First-principles data

* hexagonal RbTaTe₃ (P6₃/mmc): r²SCAN calculated bandgap energy 0.00 eV
* Tl2SeO3 (Cm): HSE calculated bandgap energy 3.78 eV
* monoclinic CdS₂O₇ (P2₁/c), start: r²SCAN: GW (G0W0 from r²SCAN) calculated bandgap energy 8.04 eV
* Zn2(BO3)Br (R-3c): HSE calculated bandgap energy 4.77 eV
* monoclinic HfSe₃ (P2₁/m): HSE calculated bandgap energy 0.95 eV [measured: band gap 1.02 eV]
* orthorhombic KCrF₅ (Immm): r²SCAN+U calculated bandgap energy 1.53 eV
* tetragonal CaTa₂O₅Cl₂ (I4/mmm): HSE calculated bandgap energy 3.52 eV
* Al2VF9 (P-3m1): r²SCAN+U calculated bandgap energy 1.78 eV